We ran r2SCAN meta-GGA on ilmenite NiTiO3 (R-3, #148) (-1.5% uniaxial strain along [0001]) (remark: not the ground state) and found that its min. optical phonon freq. at Γ (imag. as negative) is 198.0 cm^-1.
When Ta2Pt3 (I4/mmm) is calculated with SCAN+rVV10, the D(E) averaged from about 0.2 eV below to about 0.2 eV above E_F is 0.702 states/eV per atom.
We ran HSE06 hybrid DFT on ordered TiGe0.5Si0.5 (Amm2, #38) (remark: doubtful: it includes the strain energy of another functional's geometry) and found that its formation enthalpy is -0.5 eV/atom.
When CaZrB4 (P6/mmm) is calculated with optB88-vdW, the D(E) averaged from about 0.2 eV below to about 0.2 eV above E_F is 0.284 states/eV per atom.
When NaGaAsH (P3m1, #156) is calculated with PET-OMAD-S (machine-learned potential), the min. optical phonon freq. at Γ (imag. as negative) is 116.5 cm^-1.
We ran WC on Ta3W2Co (P4/mmm, #123) and found that its D(E) averaged from about 0.2 eV below to about 0.2 eV above E_F is 0.852 states/eV per atom.
We ran r2SCAN meta-GGA on CuCdAlS3 (Cm, #8) and found that its lattice constant a is 12.81 Å, its lattice constant b is 3.835 Å, its unit-cell edge length c is 5.529 Å, its crystal density is 4.046 g/cm3, its nearest-neighbor distance averaged over all atoms is 2.301 Å and its angle β between the conventional lattice vectors a and c is 115.4 degrees.
We ran DFT (PBEsol) on ZnIn4P4S (R3m, #160) and found that its bulk modulus B is 67 GPa.
We ran DFT (PBEsol) on Cs2Hg3Sn2S8 (P-1, #2) (remark: without LO-TO splitting) and found that its highest optical phonon frequency at Γ is 345 cm^-1.
When ordered NiSn0.5Ge1.5 (Pn-3m, #224) is calculated with MACE-MPA-0 (machine-learned potential), the formation enthalpy is -0.1 eV/atom.
We ran DFT (PBEsol) on ZrCu2Pb2 (I4/mmm, #139) (on the lattice of ZrCu2Ge2) and found that its min. optical phonon freq. at Γ (imag. as negative) is -68.47 cm^-1.
We ran PBEsol+D3(BJ) on Ga3AsBi2 (I-4m2, #119) and found that its D(E) averaged from about 0.2 eV below to about 0.2 eV above E_F is 0.081 states/eV per atom.
When Na2SrSnI6 (R3, #146) is calculated with DSH, the calculated smallest direct gap is 4.619 eV.
We ran PBE0 on MgCdHg2Se4 (I-42m) and found that its bulk modulus B is 50 GPa.
When Ca2AgAuO4 (C2/m, #12) is calculated with HSE06 hybrid DFT, the formation enthalpy is -1.5 eV/atom.
We ran r2SCAN meta-GGA on CsCl2 (C2/m, #12) and found that its ε(0) is 9.
When HfVNi2Ge4 (P4mm, #99) is calculated with PET-OMat-S (machine-learned potential), the atomic volume is 15 Å³ per atom.
When Y2Sc2AlN5 (R3m) (+2% uniaxial strain along [1-100], other dimensions held) is calculated with r2SCAN meta-GGA (remark: without LO-TO splitting), the highest optical phonon frequency at Γ is 652 cm^-1.
When AgGaGeS4 (I-4) is calculated with DFT-LDA, the calculated smallest direct gap is 1.849 eV. In the lab, AgGaGeS4 (orthorhombic Fdd2) shows a band gap of 2.84 eV (300 K).
We ran HISS on MgNb2Ir3 (P4/mmm, #123) and found that its D(E) averaged from about 0.2 eV below to about 0.2 eV above E_F is 0.518 states/eV per atom.
We ran rSCAN on Na3YO3 (Pm-3m) and found that its calculated band gap is 2.2 eV.
When AgAl3 (Pmmm, #47) is calculated with r2SCAN meta-GGA, the crystal density is 4.787 g/cm3, the nearest-neighbor distance averaged over all atoms is 2.814 Å, the lattice constant a is 2.814 Å, the lattice constant b is 4.033 Å, the unit-cell edge length c is 5.772 Å and the mean distance d_avg of the 12 nearest atoms from the Ag site is 2.862 Å.
We ran r2SCAN meta-GGA on TiTaIr2 (Pm, #6) and found that its λ is 0.612 and its electron mean free path λ (300 K) is 4.990 nm.
When RbKAuAs (P21/m, #11) is calculated with r2SCAN+D3(BJ), the formation enthalpy is -0.6 eV/atom.
We ran PET-MAD-S 1.6 (machine-learned potential) on SrGeBr6 (Fm-3m, #225) and found that its arithmetic mean of the Voigt and Reuss shear moduli is 6.04 GPa, its Young's modulus E in the Hill approximation is 16.54 GPa, its C11 is 52.46 GPa, its C12 is 5.47 GPa, its C44 is 1.21 GPa and its Poisson's ratio (Voigt–Reuss–Hill average) is 0.370.
When Ag2CdGeSeS3 (Cm, #8) is calculated with PET-MAD-S 1.6+D3(BJ) (machine-learned potential), the atomic volume is 23 Å³ per atom.
When Sn5Te (C2/m) is calculated with r2SCAN meta-GGA, the min. optical phonon freq. at Γ (imag. as negative) is -40.49 cm^-1.
We ran HISS on TaW2Ti (C2/m, #12) and found that its D(E) averaged from about 0.2 eV below to about 0.2 eV above E_F is 0.696 states/eV per atom and its mean Fermi velocity ⟨v_F⟩ is 5.584 10⁵ m/s.
When CaThI2Br4 (C2, #5) is calculated with HSE06+D3(BJ), the calculated band gap is 4.1 eV.
We ran HSE06 hybrid DFT on CdGa2S4 (P-42m) and found that its min. optical phonon freq. at Γ (imag. as negative) is 73.67 cm^-1.
When ordered In0.5Al0.5S (Ima2, #46) is calculated with r2SCAN meta-GGA, the electron band mass is 0.35 m0.
When NiCu2Sn4 (C2/m, #12) (+2% uniaxial strain along [001], other dimensions held) is calculated with PET-OMat-S (machine-learned potential) (remark: without LO-TO splitting), the highest optical phonon frequency at Γ is 207 cm^-1.